Computed values

ordered Ga2Se2Te0.5S0.5 [C2/m, monoclinic] by rev-vdW-DF2 => volume 22.6 A^3/atom
Co3CuZr8 [C222, orthorhombic], (010) biaxial strain, ε = +1% by GGA-PBEsol => volume 17.9 A^3/atom
ZnSe [P63mc] by Stillinger-Weber (force field) => volume 22.8 A^3/atom; vs measured: ZnSe (F-43m): volume = 22.76 Å³/atom (diffraction)
Ti3Ir3Ge2Si [P-62m] by PET-OMat-S (machine-learned potential) => lowest zone-center optical phonon frequency (negative if imaginary) -44.13 cm-1
ordered Hf0.25Zr0.25Ti0.5Si2 [Pm, monoclinic], (100) biaxial strain, ε = -0.8% by optB88-vdW => D(E) averaged from about 0.4 eV below to about 0.4 eV above EF 0.291 states/eV per atom
FeGaIrPt [F-43m, cubic], cell parameters taken from FeIrNiGa by HSE12s => D(E) averaged from about 0.2 eV below to about 0.2 eV above EF 0.622 states/eV per atom, spin polarisation near the Fermi level -55.47 %, maximum site-projected spin moment 3.778 Bohr magnetons
S6Sn3Te2Ti [P3m1, trigonal] by HSE06+D3(BJ) => D(E) averaged from about 0.4 eV below to about 0.4 eV above EF 0.145 states/eV per atom
IrRuY [Imma, orthorhombic] by PBEsol+DMFT => max. long-lived d moment (PM state) 0.186 Bohr magnetons, largest instantaneous d-shell magnetic moment 1.564 Bohr magnetons, quasiparticle mass enhancement 1.136